orthorhombic InMgI3 (space group Cmcm), neutral I-site vacancy (VI), I-rich | r2SCAN+rVV10 | E_form: 2.86 eV
tetragonal Al3AuNi4 (space group P4/mmm) | r²SCAN | modulus of elasticity in shear: 63 GPa | modulus of elasticity: 169 GPa
monoclinic SnCdCu2Te2S2 (space group C2) | r2SCAN+rVV10 | total magnetic moment per atom: 0.00 μB per atom
CaGa2S4 (space group P21/c), (010) surface | r²SCAN | E_surf: 0.61 J/m2
cubic ZrSi26C27 (space group F-43m) | r2SCANh | formation energy per atom: -0.27 eV per atom
tetragonal CuPd2Zr (space group I4/mmm) | r²SCAN | average volume per atom: 15.5 Å³/atom
triclinic W8MgBa7O32 (space group P1) | B3LYP, of the electrons alone, at long wavelengths | refractive index n: 1.751 | refractive index anisotropy (Δn): 0.009
La4Sb3 (space group I-43d) | r²SCAN | bulk modulus: 57 GPa
SiS2 (space group P21/c), (100) surface | r2SCAN+rVV10 | E_surf: 0.12 J/m2
monoclinic strontium germanate (SrGeO3) (space group P21/c) | HSE06 | theoretical minimum direct band gap: 5.19 eV; vs observed: SrGeO3 (cubic perovskite, Pm-3m): smallest direct gap = 3.5 eV
hexagonal In2SrP2 (space group P63/mmc), neutral In-site vacancy (VIn) | r2SCAN+rVV10 | vacancy-induced change in total magnetic moment: 0.00 μ_B
NaCuTe2 (space group P21/c) | r²SCAN | modulus of elasticity in shear: 9 GPa | modulus of elasticity: 24 GPa
tetragonal Pd2YSi2 (space group I4/mmm), (116) surface | PBEsol | work function Φ: 4.11 eV
monoclinic Mo3Ba4O10 (space group P21), NM calculation | r²SCAN | formation energy per atom: -2.59 eV per atom
tetragonal Mo2Sc5 (space group I4/mmm) | r²SCAN | formation energy per atom: 0.05 eV per atom
ZnIn2TeS3 (space group P2/m) | r2SCAN+rVV10 | exfoliation energy: 17.0 meV/Å² | depth of the highest occupied state below the vacuum level in an isolated layer: 5.874 eV | net sheet magnetisation of a free-standing layer: 0 μB per nm² | theoretical difference between the minimum direct gap and the fundamental band gap of the freestanding monolayer: 0.00 eV | theoretical band gap shift of the free-standing single layer relative to the bulk: 0.12 eV
trigonal Sn2NbTi3C2 (space group P3m1) | r2SCAN+rVV10 | average volume per atom: 14.9 Å³/atom
tetragonal Pt3TiSc2 (space group P4/mmm) | r2SCAN+rVV10 | modulus of elasticity in shear: 41 GPa | modulus of elasticity: 113 GPa
tetragonal Ni5Fe4 (space group I4/mmm), (105) surface | r²SCAN | E_surf: 2.51 J/m2
Cu2ZnSiS4 (space group Pc), (010) surface | r²SCAN | ionisation energy: 5.25 eV
orthorhombic beryllium silicon nitride (space group Pna21), (010) surface, atoms: as cut | band alignment in G0W0 (on r2SCAN's bands) | IP (G0W0): 7.86 eV | electron affinity χ at the G_0W_0 level: 0.46 eV
Li8Ag5 (space group I-43m) | r²SCAN | modulus of elasticity in shear: 17 GPa | modulus of elasticity: 45 GPa
TbCu4Al8 (space group I4/mmm), (101) surface | r²SCAN | E_surf: 1.25 J/m2
monoclinic Mn2VO7P (space group Cm) | r2SCAN+U | total magnetic moment per atom: 0.91 μB per atom